First-principles data

formula  symmetry  case  theory  remark  volume per atom [Å³/atom]  experimental value
SnPbSe$_2$  R$\bar{3}$m, #166  -1.2% equibiaxial strain in (10$\bar{1}$0)  PBEsol  -  27  -
cubic TaC  -  -1.5% [001] uniaxial strain  revPBE  -  11  unstrained TaC (Fm-3m): volume = 11.04 Å³/atom (diffraction)
ordered Ge$_{0.75}$Si$_{0.25}$  R3m, #160  -1% equibiaxial strain in (10$\bar{1}$0)  PBE  -  23  -
zinc blende CdSe  F$\bar{4}$3m, #216  -  r2SCAN  -  29  CdSe (P63mc): volume = 28.05 Å³/atom (diffraction)
ordered In$_{0.5}$Ga$_{0.5}$P  R$\bar{3}$m, #166  -  r2SCAN  -  19  -
PtMoS$_4$  Imma, #74  -  SCAN  -  20  -
ordered In$_{0.5}$GaAl$_{0.5}$O$_3$  R3, #146  -  r2SCAN  -  10  -
ordered Ba$_{0.5}$Sr$_{0.5}$Hf$_{0.5}$Ti$_{0.5}$O$_3$  Cm, #8  -1% [001] uniaxial strain  PBE  -  13  -
ordered Ge$_{0.5}$Si$_{0.5}$O$_2$  Cmmm, #65  +1% equibiaxial strain in (001)  rigid-ion Morse (force field)  -  9  -
NaInI$_4$  P3m1, #156  -  LDA+SOC  -  33  NaInI4 (P21/c): volume = 42.34 Å³/atom (diffraction)
Sc3AlN4  Cmmm  +2% uniaxial strain along [001]  CHGNet 0.3.0 (machine-learned potential)  -  11  -
Co$_5$Pt$_2$Cu  P3m1, #156  +0.5% equibiaxial strain in (0001)  PET-OMat-S (machine-learned potential)  -  13  -
CoPd  R-3m  -1.5% biaxial strain in the (10-10) plane  EAM (force field)  -  13  -
Ni$_4$SiHf$_3$  Pm, #6  -  PBEsol  -  15  -
SrPbTi$_2$O$_6$  P4/mmm, #123  -  PBE  -  12  -
Pd$_2$BC$_2$  I4/mmm, #139  -  PBEsol  -  11  -
LiGaS$_2$  Amm2, #38  -  PET-MAD-S 1.6 (machine-learned potential)  -  19  LiGaS2 (Pna21): volume = 19.90 Å³/atom (diffraction)
wurtzite InP  P6$_3$mc, #186  +1.2% [0001] uniaxial strain  GFN1-xTB (tight binding)  -  27  unstrained InP (F-43m): volume = 25.03 Å³/atom (diffraction)
ordered Hf$_{0.5}$Ti$_{0.5}$Si  P2$_1$/m, #11  +3% equibiaxial strain in (100)  PBEsol  -  16  -
GaInO3  R3  -  PBEsol  -  12  GaInO3 (P63/mmc): volume = 11.42 Å³/atom (diffraction)
HfO2  C2/m  -  r2SCAN  -  14  HfO2 (P21/c): volume = 11.53 Å³/atom (diffraction)
Ni$_2$Cu$_2$Al  I4/mmm, #139  -  SevenNet-l3i5 (machine-learned potential)  doubtful: it relaxed to a cell whose proportions differ from the given one's by over 8%  12  -
TaW$_3$Ag  Cm, #8  -1% [001] uniaxial strain  PET-OMAD-S (machine-learned potential)  -  16  -
Pt4CuAl10  I4/mmm  -1.2% uniaxial strain along [110]  SevenNet-l3i5 (machine-learned potential)  -  17  -